First-principles data

According to G0W0 with spin-orbit coupling, TeO2 [P212121] has a theoretical E_gap of 4.61 eV. Experimentally, TeO2 (amorphous) has an optical gap of 3.44 eV.
At the DFT-HSE06 level, CdSnAsP [I212121] shows a theoretical E_gap of 0.69 eV.
At the DFT-HSE06 level, the indium selenide InSe2 [C2/m, monoclinic] shows a theoretical E_gap of 0.86 eV.
According to r2SCANh, Mg2Ti3O8 [P63mc] has a theoretical E_gap of 4.11 eV.
At the DFT-HSE06 level, vacancy-ordered double perovskite cesium hexachlorotellurate shows a theoretical E_gap of 3.40 eV. Experiment gives Cs2TeCl6 (Fm-3m) an optical gap of 3.15 eV (powder, 300 K, UV-vis absorption).
According to DFT-r2SCAN, GaSiO3 [I4_1/a, tetragonal] has a theoretical E_gap of 3.77 eV.
According to DD-RSH-CAM with spin-orbit coupling, AlGeO3 [P-31m, trigonal] has a theoretical E_gap of 6.86 eV.
According to DFT-HSE06, the barium strontium zirconium oxide BaSrZr2O6 [I4mm, tetragonal] has a theoretical E_gap of 4.81 eV.
At the DFT-r2SCAN level, Sc5Mo2C7 [Imm2] shows a theoretical E_gap of 0.00 eV.
According to DFT-HSE06, rutile palladium(II) fluoride has a theoretical E_gap of 3.20 eV.
According to DD-RSH-CAM with spin-orbit coupling, the barium scandium oxide Ba2Sc2O5 [Pbam, orthorhombic] has a theoretical E_gap of 5.43 eV.
According to DD-r2SCANH with spin-orbit coupling, the cesium lithium niobium sulfide Cs2LiNbS4 [Fddd, orthorhombic] has a theoretical E_gap of 4.44 eV.